Computed values

## wurtzite cadmium selenide, tungsten incorporated on the cadmium sublattice ($\mathrm{W_{Cd}}$), substitution level 1/18
DD-r2SCANH results
remark: doubtful
total spin magnetic moment of the cell: 2 μ_B
highest spin magnetic moment among all atomic sites: 1.524 μ_B

## Ta3Sn (Pm-3n)
optB88-vdW results
volume: 18.8 A^3/atom
observed: volume = 18.36 Å³/atom (diffraction)

## monoclinic Al$_4$Ga$_4$NP$_7$ (No. 8), neutral antisite gallium on the phosphorus sublattice ($\mathrm{Ga_{P}}$) (site 3 of 7), 32-atom cell, μ$_i$ = μ$_i$(pure element)
LDA results
remark: doubtful: it includes the strain energy of another functional's geometry
energy of formation: 2.23 eV

## α-FeMoO4 (C2/m), Al substituting for Fe (site 1 of 2), 1 in 4
LDA results
average DOS within approximately ±0.4 eV of the Fermi level: 0.345 states/eV per atom
spin polarization near E$_F$: -97.69 %
total spin magnetic moment of the cell: 11 μ_B
highest spin magnetic moment among all atomic sites: 3.407 μ_B

## tetragonal MgO$_4$V$_2$ (No. 141), palladium incorporated on the vanadium sublattice ($\mathrm{Pd_{V}}$), substitution level 1/8
HSE results
total spin magnetic moment of the cell: 1 μ_B
highest spin magnetic moment among all atomic sites: 1.652 μ_B

## monoclinic Hf$_2$Se$_8$SnV (No. 10)
GAM results
remark: not the ground state
average DOS within approximately ±0.4 eV of the Fermi level: 0.442 states/eV per atom
spin polarization near E$_F$: 54.11 %
highest spin magnetic moment among all atomic sites: 1.607 μ_B

## monoclinic Ga$_2$Po$_2$Te$_2$Zn (No. 5)
GGA-PBEsol results
mean interatomic distance between polonium and its 3 nearest neighbouring atoms: 2.732 Å
mean interatomic distance between tellurium and its 3 nearest neighbouring atoms: 2.649 Å

## ZrTi3Sb2P2 (P3m1), neutral P vacancy (next to 6 Ti), 32-atom cell
r²SCAN results
avg. 1NN radial relaxation around the defect (+ outward, − inward): 0.049 Å
largest host-atom relaxation distance: 0.055 Å

## tetragonal InPd$_8$(1 1 0) (No. 139), film thickness 11.8 Å
GGA-PBEsol results
average DOS within approximately ±0.2 eV of the Fermi level: 1.273 states/eV per atom

## orthorhombic BiBr$_2$Ca$_8$SbTe$_4$ (No. 21)
TM results
remark: doubtful: it includes the strain energy of another functional's geometry
enthalpy of formation: -1.55 eV atom⁻¹

## Ge2BiSb3Te8 (Cm), Hg substituting for Sb (site 2 of 3), 1 in 9
r2SCAN+rVV10 results
ΔE$_{sub}$: 0.16 eV

## rhombohedral CoGe$_2$Sr (No. 166), neutral strontium monovacancy ($\mathrm{V_{Sr}}$), 32-atom simulation cell
r2SCAN+rVV10 results
average DOS within approximately ±0.4 eV of the Fermi level: 0.481 states/eV per atom
spin polarization near E$_F$: -34.44 %
highest spin magnetic moment among all atomic sites: 1.175 μ_B

## tetragonal tantalum arsenide (TaAs) (No. 109), titanium incorporated on the tantalum sublattice ($\mathrm{Ti_{Ta}}$), substitution level 1/18
HSE results
remark: doubtful
ΔE$_{sub}$: -0.68 eV

## monoclinic CN$_3$Ti$_6$V$_2$ (No. 8)
r²SCAN results
enthalpy of formation: -1.14 eV atom⁻¹

## Sc3Ru2NiSn3 (P-62m)
PET-OMat-S (machine-learned potential) results
B$_0$: 115 GPa

## orthorhombic Al$_4$As$_6$Ga$_3$Sb (No. 44)
GW (G0W0@r2SCAN) results
calculated width of the largest electronic gap close to E$_F$: 1.599 eV
calculated E$_{LUMO}$ − E$_{HOMO}$: 1.599 eV

## orthorhombic CdHgTe$_2$ (No. 31)
PBE0 results
calculated bandgap: 1.40 eV

## UVC2 (Pnma), (100) surface, 5.5 Å film
r²SCAN results
remark: doubtful
surface energy: 3.00 J/m^2

## orthorhombic CuFePt(1 0 0) (No. 44), film thickness 4.0 Å
PET-OMat-S (machine-learned potential) results
surface energy: 1.97 J/m^2

## HfZr2N (Immm), (010) surface, 10.9 Å film
GGA-PBEsol results
surface energy: 1.86 J/m^2

## MnFe4 (R-3m)
r²SCAN results
magnetization M: 2.86 μ_B/atom

## titanium diselenide (TiSe$_2$), slab model of the (001) surface, t ≈ 8 Å, outermost Se atoms replaced with S
AM05 results
workfunction: 5.41 eV

## tetragonal Al$_2$CaCu$_2$ (No. 139)
GGA-PBEsol results
average DOS within approximately ±0.4 eV of the Fermi level: 0.473 states/eV per atom

## Rb3SbF6 (R3), O substituting for F (site 1 of 2), 1 in 24
HISS results
remark: doubtful
calculated width of the largest electronic gap close to E$_F$: 2.123 eV